Compound & Space group & System & Functional & Calculated band gap E$_{g}$ [eV] & expt. \\
\hline
hexagonal Na$_{3}$Bi & P6$_{3}$/mmc & - & HSE06 & 0.00 & Na3Bi (6-layer polytype, P63/mmc): band gap 0.07 eV (film, 3 layers, 4.5 K, scanning tunnelling spectroscopy) \\
Ag$_{2}$InGaS$_{4}$ & I$\bar{4}$ & [001]–[100] shear strain: +5.4% & HSE06@PBE & 1.63 & - \\